Ruddlesden–Popper Ba$_3$Zr$_2$O$_7$; DFT-LDA; volume 15 Å3/atom
face-centered cubic Ru; DFT (PBEsol); volume 13 Å3/atom [observed: Ru (P63/mmc): volume 13.57 Å³/atom (diffraction)]
MgZnSc4O8 (F-43m); rigid-ion Morse (force field); volume 12 Å3/atom
ordered Si$_{0.5}$Ge$_{0.25}$Sn$_{0.25}$ (P3m1), -0.75% uniaxial deformation along [1$\bar{1}$00]; GFN1-xTB (tight binding); volume 24 Å3/atom
CuAu-ordered GaAlAs2 (P-4m2); PET-OMat-S (machine-learned potential); volume 24 Å3/atom
LaPt$_2$GeSi (Pmm2), (100) in-plane biaxial strain of +4.5%; DFT (PBE); volume 20 Å3/atom
monoclinic AuAlSb₄O₁₂ (P2/m), -0.8% biaxial strain in the (010) plane; PET-MAD-S 1.6 (machine-learned potential); volume 12 Å3/atom
YAlSe$_3$ (Pm$\bar{3}$m), at p = 2.5 GPa; DFT (r2SCAN); volume 22 Å3/atom
LaYO$_3$ (P3m1), at p = 10 GPa; DFT (PBEsol); volume 14 Å3/atom
ordered InAl$_{0.5}$Ga$_{0.5}$O$_3$ (R3); DFT (PBEsol); volume 11 Å3/atom
Cu$_2$Al$_5$ (P6$_3$/mmc); SevenNet-l3i5 (machine-learned potential); volume 15 Å3/atom
dyscrasite (Ag$_3$Sb) (Pmm2), +1% uniaxial deformation along [001]; r²SCAN+rVV10; volume 19 Å3/atom [observed: unstrained Ag3Sb (Pmm2): volume 18.69 Å³/atom (diffraction)]
CuZnCr$_4$O$_8$ (I$\bar{4}$m2), (100) in-plane biaxial strain of +1.2%; DFT (PBEsol); volume 10 Å3/atom
FePtNi$_6$ (P4/mmm), -1.5% uniaxial deformation along [001]; SevenNet-0 (machine-learned potential); volume 12 Å3/atom
Sn$_3$S$_2$Se (P$\bar{3}$m1); MACE-MPA-0 (machine-learned potential); volume 26 Å3/atom
ordered GaP$_{0.125}$As$_{0.75}$Sb$_{0.125}$ (Pmm2), (001) in-plane biaxial strain of +1%; GFN1-xTB (tight binding); volume 25 Å3/atom
ordered Sr$_{0.5}$Ca$_{0.5}$Zr$_{0.5}$Ti$_{0.5}$O$_3$ (P$\bar{4}$2c); PET-OMAD-S (machine-learned potential); volume 12 Å3/atom
LaScGa$_2$O$_6$ (I$\bar{4}$2m); SevenNet-l3i5 (machine-learned potential); volume 11 Å3/atom
Cr$_2$AlTaSe$_6$ (R3); MACE-MPA-0 (machine-learned potential); volume 21 Å3/atom
CdHg2Zn2S5 (Imm2), +0.75% biaxial strain in the (010) plane; Stillinger-Weber (force field); volume 23 Å3/atom
ScTaO$_4$ (Cmmm), (001) in-plane biaxial strain of -1.6%; DFT (PBEsol); volume 12 Å3/atom
PbSnO3 (P4mm); rVV10 (remark: doubtful); volume 14 Å3/atom [observed: PbSnO3 (Fd-3m): volume 15.39 Å³/atom (diffraction)]
Sn2Ge2SSe3 (Pm); rVV10; volume 26 Å3/atom
NbRuO$_4$ (Cmmm); PBE+U; volume 11 Å3/atom
Pb$_2$SnHfO$_6$ (R3m); MACE-MPA-0 (machine-learned potential); volume 14 Å3/atom
BaCu$_3$Ru$_4$O$_{12}$ (Im$\bar{3}$); DFT (PBE); volume 11 Å3/atom
ZrVN$_2$ (P4/mmm), +1.5% uniaxial deformation along [110]; CHGNet 0.3.0 (machine-learned potential); volume 11 Å3/atom
ZnSiN2 (P3m1), +1.6% uniaxial strain along [1-100]; PET-OMAD-S (machine-learned potential); volume 11 Å3/atom
MoSTe (P63mc); DFT-LDA; volume 20 Å3/atom
YFe2 (P63/mmc), spins ferromagnetic; DFT (PBE) (remark: doubtful); volume 16 Å3/atom
CaCdC$_2$O$_6$ (R$\bar{3}$); MACE-MPA-0 (machine-learned potential); volume 12 Å3/atom
Pt$_2$PdCoSi$_4$ (Pm); DFT (PBE); volume 14 Å3/atom